The point defect Ag_Mg (site 1 of 2) in Mg3MoN4 (space group Pmn21, No. 31) (1 of 12 replaced) was studied in optB88-vdW (remark: doubtful: it includes the strain energy of another functional's geometry), where its energy of substitution equals 4.8 eV. Within DFT-LDA, an atomically thin sheet of α-magnesium chloride (space group R-3m, No. 166) (4 ML) is found to have a calculated band gap of 5.4 eV. In experiments on bulk MgCl2 (R-3m), the band gap is 9.2 eV. a (100)-oriented trititanium aluminide surface (space group I4/mmm, No. 139) (3.9 Å slab) was studied in GGA-PBEsol, where its specific surface energy equals 1.9 J/m2. Within HSE, the point defect Pt_Pd (site 3 of 7) in Fe3Pd13 (space group Amm2, No. 38) (1 of 26 replaced) (remark: doubtful: it includes the strain energy of another functional's geometry) is found to have an energy of substitution of 0.0 eV. Mn5Os (space group P1, No. 1) was studied in r2SCAN+rVV10, where its D(E) averaged from about 0.4 eV below to about 0.4 eV above EF equals 1.235 states/eV per atom. a (001)-oriented Ba2Cu4Zn5 surface (space group C2/m, No. 12) (18.7 Å slab) was studied in GGA-PBEsol, where its workfunction equals 3.2 eV. Within GGA-PBEsol, a (101)-oriented BaIr2Sn2 surface (space group I4/mmm, No. 139) (12.5 Å slab) is found to have a D(E) averaged from about 0.2 eV below to about 0.2 eV above EF of 0.537 states/eV per atom. Within r²SCAN, Ba2InO3F (space group P4/nmm, No. 129) is found to have a calculated band gap of 2.8 eV. As measured, it has a band gap of 4.28 eV (powder, diffuse reflectance). Within SevenNet-0 (machine-learned potential), SrLaPd2As2 (space group P-3m1, No. 164) is found to have an E_form of -1.1 eV/atom. Within HSE, the point defect Ni_Pt (site 4 of 4) in La7RuPt4 (space group Cm, No. 8) (1 of 12 replaced) (remark: doubtful: it includes the strain energy of another functional's geometry) is found to have an energy of substitution of 2.1 eV. The (010) surface of MgCu2SiSe3Te (space group Cm) (12.2 Å film) was studied in r²SCAN, where its valence band maximum below the vacuum level equals 5.6 eV. A sheet of In3SeF7 was studied in GGA-PBEsol (remark: doubtful), where its electron affinity χ equals 4.5 eV.